In₄Se₃S (space group C2/m)
functional: PBE+D3(BJ)
ΔH_f: -0.5 eV atom⁻¹

Ga₃AlN₄ (gallium aluminum nitride) (space group P3m1)
functional: rev-vdW-DF2
remark: doubtful: it includes the strain energy of another functional's geometry
ΔH_f: -0.8 eV atom⁻¹

CuS₂ (copper disulfide) (space group Pnnm)
functional: GGA-PBEsol
remark: doubtful: it includes the strain energy of another functional's geometry
ΔH_f: -0.2 eV atom⁻¹

Hf₂TiSnO₈ (hafnium titanium tin oxide) (space group Immm)
functional: GGA-PBE
remark: doubtful: it includes the strain energy of another functional's geometry
ΔH_f: -2.9 eV atom⁻¹

Y₄C₄I₃Br, atomically thin sheet
functional: GGA-PBEsol
remark: doubtful: it includes the strain energy of another functional's geometry
ΔH_f: -1.1 eV atom⁻¹

Ga₃P₂As (space group P3m1)
functional: MS2
remark: doubtful: it includes the strain energy of another functional's geometry
ΔH_f: -0.4 eV atom⁻¹

MgHg₂ZnTe₄ (magnesium mercury zinc telluride) (space group I4̄)
functional: PET-OMat-S (machine-learned potential)
ΔH_f: -0.4 eV atom⁻¹

GaSc₃O₆ (gallium scandium oxide) (space group R3)
functional: r2SCAN meta-GGA
remark: doubtful: it includes the strain energy of another functional's geometry
ΔH_f: -3.4 eV atom⁻¹

cubic gallium(III) phosphide
functional: r2SCAN meta-GGA
remark: doubtful: it includes the strain energy of another functional's geometry
ΔH_f: -0.5 eV atom⁻¹
measured: formation enthalpy -24.9 kcal/mol, or -0.54 eV/atom (sphalerite, 298 K, from cell with black phosphorus, emf)

TiMo₂WFe₈ intermetallic (space group P3m1)
functional: GGA-PBEsol
remark: doubtful: it includes the strain energy of another functional's geometry
ΔH_f: 0.0 eV atom⁻¹

BaSrHfSnO₆ (space group P2/m)
functional: GGA-PBEsol
ΔH_f: -2.9 eV atom⁻¹

4H-tin(IV) sulfide
functional: GGA-PBE
remark: doubtful: it includes the strain energy of another functional's geometry
ΔH_f: -0.4 eV atom⁻¹
measured: SnS2 (berndtite, P-3m1): formation enthalpy -36.7 kcal/mol, or -0.53 eV/atom

WMoS₄ (tungsten molybdenum sulfide) (space group Cm)
functional: r2SCAN+D3(BJ)
ΔH_f: -1.0 eV atom⁻¹

MoSeTe (space group Pnma), sheet, 1 layer
functional: SevenNet-0 (machine-learned potential)
remark: doubtful: it includes the strain energy of another functional's geometry
ΔH_f: -0.5 eV atom⁻¹

SrSi₂ (strontium disilicide) (space group P3̄m1)
functional: GGA-PBEsol
ΔH_f: -0.4 eV atom⁻¹
measured: SrSi2 (I41/amd): formation enthalpy -120.9 kJ/mol (298 K, Knudsen effusion mass spectrometry and weight loss)

ScNbS₄ (scandium niobium sulfide) (space group P2/m)
functional: PET-MAD-S 1.6 (machine-learned potential)
remark: doubtful: it includes the strain energy of another functional's geometry
ΔH_f: -1.5 eV atom⁻¹

HfZrN₂ (hafnium zirconium nitride) (space group Pm)
functional: GGA-PBE
remark: doubtful: it includes the strain energy of another functional's geometry
ΔH_f: -1.8 eV atom⁻¹

FeNi4 (space group Immm)
functional: DFT-LDA
ΔH_f: 0.0 eV atom⁻¹

AuCu₃Sn₄ intermetallic (space group P3̄m1)
functional: SevenNet-l3i5 (machine-learned potential)
ΔH_f: -0.1 eV atom⁻¹

ZrPtSe4 (space group P2/m)
functional: DFT-LDA
remark: doubtful: it includes the strain energy of another functional's geometry
ΔH_f: -0.8 eV atom⁻¹

Bi₂ScAlO₆ (bismuth scandium aluminum oxide) (space group R3)
functional: r2SCAN meta-GGA
remark: doubtful: it includes the strain energy of another functional's geometry
ΔH_f: -2.4 eV atom⁻¹

Bi2Sb2SeTe5 (space group Pm), sheet, 1 layer
functional: PBE+D3(BJ)
ΔH_f: -0.1 eV atom⁻¹

GaAlSb₂ (gallium aluminum antimonide) (space group R3m)
functional: SevenNet-0 (machine-learned potential)
ΔH_f: -0.2 eV atom⁻¹

monoclinic cobalt monogermanide
functional: optB86b-vdW
remark: doubtful: it includes the strain energy of another functional's geometry
ΔH_f: -0.2 eV atom⁻¹